When Cd3SSeTe [P3m1] is calculated with GGA-PBE (remark: doubtful), the modulus of rigidity (Hill average) is 11.19 GPa, the Young's modulus E in the Hill approximation is 30.87 GPa, the elastic tensor component C$_{11}$ is 57.16 GPa, the elastic tensor component C$_{12}$ is 39.99 GPa, the elastic tensor component C$_{13}$ is 30.66 GPa and the elastic tensor component C$_{33}$ is 68.48 GPa.

When rhombohedral Sn$_{3}$ZrS$_{8}$ [R$\bar{3}$m] is calculated with SevenNet-0+D3(BJ) (machine-learned potential), the modulus of rigidity (Hill average) is 19.60 GPa, the Young's modulus E in the Hill approximation is 50.24 GPa, the elastic tensor component C$_{11}$ is 71.46 GPa, the elastic tensor component C$_{12}$ is 26.98 GPa, the elastic tensor component C$_{13}$ is 20.92 GPa and the elastic tensor component C$_{33}$ is 65.63 GPa.

We ran MACE-MPA-0 (machine-learned potential) on monoclinic AlScIn$_{4}$N$_{6}$ [Cm] and found that its modulus of rigidity (Hill average) is 53.57 GPa, its Young's modulus E in the Hill approximation is 140.1 GPa, its max. Γ phonon freq. (computed cell) is 642.6 cm-1, its mixing energy relative to In$_{2}$AlN$_{3}$ and In$_{2}$ScN$_{3}$ in the Cmc21 structure is 11.47 meV atom⁻¹, its Poisson's ratio (Voigt–Reuss–Hill average) is 0.307 and its longitudinal sound velocity v$_{l}$ (polycrystalline) is 5.791 km s⁻¹.

We ran PET-OMat-S+D3(BJ) (machine-learned potential) on trigonal WRbCs$_{3}$SeO$_{6}$ [P3] and found that its modulus of rigidity (Hill average) is 6.44 GPa, its Young's modulus E in the Hill approximation is 17.55 GPa, its elastic tensor component C$_{11}$ is 37.33 GPa, its elastic tensor component C$_{12}$ is 17.87 GPa, its elastic tensor component C$_{13}$ is 12.91 GPa and its elastic tensor component C$_{33}$ is 30.86 GPa.

When monoclinic GaAl$_{5}$As$_{2}$Sb$_{4}$ [C2] is calculated with PET-OMat-S (machine-learned potential), the modulus of rigidity (Hill average) is 31.24 GPa, the Young's modulus E in the Hill approximation is 78.17 GPa, the max. Γ phonon freq. (computed cell) is 341.2 cm-1, the mixing energy relative to Ga$_{3}$AsSb$_{2}$ and Al$_{3}$AsSb$_{2}$ in the I$\bar{4}$m2 structure is 4.428 meV atom⁻¹, the Poisson's ratio (Voigt–Reuss–Hill average) is 0.251 and the empirical-model Hv is 4.718 GPa.

We ran SevenNet-l3i5+D3(BJ) (machine-learned potential) on triclinic ordered Ba$_{0.75}$Sr$_{0.25}$SnO$_{2}$ [P1] and found that its modulus of rigidity (Hill average) is 22.64 GPa, its Young's modulus E in the Hill approximation is 58.36 GPa, its max. Γ phonon freq. (computed cell) is 481.4 cm-1, its mixing energy relative to BaSnO$_{2}$ and SrSnO$_{2}$ in the P21/c structure is 4.434 meV atom⁻¹, its Poisson's ratio (Voigt–Reuss–Hill average) is 0.289 and its longitudinal sound velocity v$_{l}$ (polycrystalline) is 3.578 km s⁻¹.

We ran PET-MAD-S 1.6 (machine-learned potential) on monoclinic WNbTa$_{2}$O$_{6}$ [Cm] and found that its modulus of rigidity (Hill average) is 107.8 GPa, its Young's modulus E in the Hill approximation is 275.9 GPa, its max. Γ phonon freq. (computed cell) is 657.9 cm-1, its mixing energy relative to TaNbO$_{3}$ and TaWO$_{3}$ in the Cm structure is 1.291 meV atom⁻¹, its Poisson's ratio (Voigt–Reuss–Hill average) is 0.279 and its longitudinal sound velocity v$_{l}$ (polycrystalline) is 5.713 km s⁻¹.

We ran SCAN on Si and found that its modulus of rigidity (Hill average) is 71.35 GPa, its Young's modulus E in the Hill approximation is 172.9 GPa, its elastic tensor component C$_{11}$ is 174.0 GPa, its elastic tensor component C$_{12}$ is 63.04 GPa, its elastic tensor component C$_{44}$ is 84.45 GPa and its Poisson's ratio (Voigt–Reuss–Hill average) is 0.212. In experiments on Si (Fd-3m), the shear modulus is 64 GPa (300 K), the Young's modulus is 161 GPa (polycrystal), the C11 is 165.6 GPa (298 K), the C12 is 64 GPa (single crystal, 300 K), the C44 is 79.6 GPa (cubic, single crystal, 298 K) and the Poisson's ratio is 0.22 (298 K).

We ran PET-OMat-S (machine-learned potential) on orthorhombic Nb$_{2}$TaSi$_{6}$ [C222] and found that its modulus of rigidity (Hill average) is 126.2 GPa, its Young's modulus E in the Hill approximation is 305.3 GPa, its max. Γ phonon freq. (computed cell) is 391.4 cm-1 and its mixing energy relative to TaSi$_{2}$ and NbSi$_{2}$ in the P6222 structure is -2.439 meV atom⁻¹.

When CuPt-ordered In$_{0.5}$Ga$_{0.5}$Sb is calculated with GGA-PBE (remark: doubtful), the modulus of rigidity (Hill average) is 17.74 GPa, the Young's modulus E in the Hill approximation is 46.29 GPa, the elastic tensor component C$_{11}$ is 63.33 GPa, the elastic tensor component C$_{12}$ is 32.96 GPa, the elastic tensor component C$_{13}$ is 21.05 GPa and the elastic tensor component C$_{33}$ is 78.20 GPa.

When tetragonal AlCuAg [I4mm] is calculated with MACE-MPA-0 (machine-learned potential), the modulus of rigidity (Hill average) is 22.49 GPa, the Young's modulus E in the Hill approximation is 62.71 GPa, the elastic tensor component C$_{11}$ is 99.11 GPa, the elastic tensor component C$_{12}$ is 96.22 GPa, the elastic tensor component C$_{13}$ is 94.20 GPa and the elastic tensor component C$_{33}$ is 128.7 GPa.

We ran Stillinger-Weber (force field) on monoclinic HgCd$_{5}$S$_{3}$Se$_{3}$ [Pm] and found that its modulus of rigidity (Hill average) is 33.09 GPa, its Young's modulus E in the Hill approximation is 83.39 GPa, its max. Γ phonon freq. (computed cell) is 363.2 cm-1, its Poisson's ratio (Voigt–Reuss–Hill average) is 0.260, its longitudinal sound velocity v$_{l}$ (polycrystalline) is 4.205 km s⁻¹ and its speed of sound (shear waves, polycrystal) is 2.395 km s⁻¹.

When cubic Ni$_{6}$PtFe [Fm$\bar{3}$m] is calculated with PET-OMat-S (machine-learned potential), the modulus of rigidity (Hill average) is 93.38 GPa, the Young's modulus E in the Hill approximation is 239.8 GPa, the max. Γ phonon freq. (computed cell) is 286.1 cm-1, the mixing energy relative to PtNi$_{3}$ and FeNi$_{3}$ in the Pm$\bar{3}$m structure is 13.19 meV atom⁻¹, the Poisson's ratio (Voigt–Reuss–Hill average) is 0.284 and the longitudinal sound velocity v$_{l}$ (polycrystalline) is 5.358 km s⁻¹.

We ran PET-OMAD-S (machine-learned potential) on orthorhombic Zr$_{3}$HfCN$_{3}$ [Amm2] and found that its modulus of rigidity (Hill average) is 145.2 GPa, its Young's modulus E in the Hill approximation is 361.2 GPa, its max. Γ phonon freq. (computed cell) is 618.3 cm-1 and its mixing energy relative to Hf$_{4}$CN$_{3}$ and Zr$_{4}$CN$_{3}$ in the Cmmm structure is -5.560 meV atom⁻¹.

We ran GGA-PBE on rhombohedral ordered MgAl$_{1.5}$In$_{0.5}$S$_{4}$ [R$\bar{3}$m] and found that its modulus of rigidity (Hill average) is 32.57 GPa, its Young's modulus E in the Hill approximation is 85.32 GPa, its max. Γ phonon freq. (computed cell) is 384.1 cm-1 and its mixing energy relative to MgIn$_{2}$S$_{4}$ and MgAl$_{2}$S$_{4}$ in the Fd$\bar{3}$m structure is 13.28 meV atom⁻¹.

We ran SevenNet-l3i5 (machine-learned potential) on orthorhombic FeTeS [Pmn2$_{1}$] and found that its modulus of rigidity (Hill average) is 50.06 GPa, its Young's modulus E in the Hill approximation is 133.9 GPa, its max. Γ phonon freq. (computed cell) is 352.6 cm-1, its mixing energy relative to FeTe$_{2}$ and FeS$_{2}$ in the Pnnm structure is 89.33 meV atom⁻¹, its Poisson's ratio (Voigt–Reuss–Hill average) is 0.337 and its longitudinal sound velocity v$_{l}$ (polycrystalline) is 5.385 km s⁻¹.